First-principles data

Task: estimate the LDA (VWN) result for Ca2AuCu (Fm-3m, cubic).
Answer: computed band gap 0.00 eV

Task: estimate the rSCAN result for Mg2Sc2Ni (I4/mmm, tetragonal) ((001)-plane biaxial strain: +1%).
Answer: computed band gap 0.00 eV

Q: What does PBEsol+SOC give for RuPdSi (F-43m)?
A: The computed band gap is 0.00 eV.

Q: What does r2SCAN give for Sr2CdAgIn2 (Cm, monoclinic)?
A: The computed band gap is 0.00 eV.

Task: estimate the LDA result for MgCu (P4/mmm, tetragonal) (lattice fixed to that of MgNi).
Answer: computed band gap 0.00 eV

Q: What does HSE06 give for molybdenum disulfide (R-3m, rhombohedral)?
A: The computed band gap is 0.00 eV.

Q: What does LDA give for CaMgSe2 (R-3m, rhombohedral)?
A: The computed band gap is 2.15 eV.

Task: estimate the HSE06 result for Ru5Rh (P-62m, hexagonal).
Answer: computed band gap 0.00 eV

Task: estimate the PBEsol result for LiRuPdIn (F-43m, cubic).
Answer: computed band gap 0.00 eV

Q: What does HSE06 give for BaScZn (P4/mmm, tetragonal)?
A: The computed band gap is 0.00 eV.

Task: estimate the evGW0@PBEsol result for K2YBiS4 (P2/m).
Answer: computed band gap 3.19 eV

Q: What does r2SCAN give for La3SbBi2 (P-3m1, trigonal)?
A: The computed band gap is 0.00 eV.

In the lab, NbO (NaCl type, Pm-3m) at ambient pressure shows a band gap of 0 eV (a metal, no gap).
Task: estimate the r²SCAN+D3(BJ) result for NbO (Pm-3m) (at 7.5 GPa).
Answer: computed band gap 0.00 eV

Task: estimate the SOGGA result for Mg3Cd (Fm-3m) (on the lattice of Mg3Nd).
Answer: computed band gap 0.00 eV

Q: What does AM05 give for MnPtF6 (R-3) (+2% uniaxial strain along [11-20])?
A: The computed band gap is 1.52 eV.

Experiment gives Zr2Fe (I4/mcm) a band gap of 0 eV (a metal, no gap).
Q: What does HSE06 give for tetragonal Zr2Fe?
A: The computed band gap is 0.00 eV.

Q: What does PBE0-1/3 give for CaGe4O9 (C2, monoclinic) ((010)-plane biaxial strain: +0.5%)?
A: The computed band gap is 6.74 eV.

Measurements on NaSbTe2 (alloy, Fm-3m) find a band gap of 0.47 eV.
Q: What does BEEF-vdW give for NaSbTe2 (P4mm, tetragonal)?
A: The computed band gap is 0.26 eV.

Task: estimate the rSCAN result for Hf2WSi6 (C222, orthorhombic).
Answer: computed band gap 0.00 eV

Q: What does LDA give for Ga2Al2PAs3 (Cm, monoclinic)?
A: The computed band gap is 0.83 eV.

Q: What does HSE06 give for In3GaSeS3 (Pm) (-3% biaxial strain in the (001) plane)?
A: The computed band gap is 2.36 eV.

As measured, unstrained Sr2GeSe4 (Ama2) has a band gap of 2.0 eV (optical).
Q: What does r²SCANh give for Sr2GeSe4 (Ama2, orthorhombic) ((001)-plane biaxial strain: -1.5%)?
A: The computed band gap is 2.66 eV.

Q: What does HSE06 give for Ca3Sn2GeTe6 (P1, triclinic)?
A: The computed band gap is 0.75 eV.

Task: estimate the HSEsol result for Hf2Sn (Cmmm, orthorhombic).
Answer: computed band gap 0.00 eV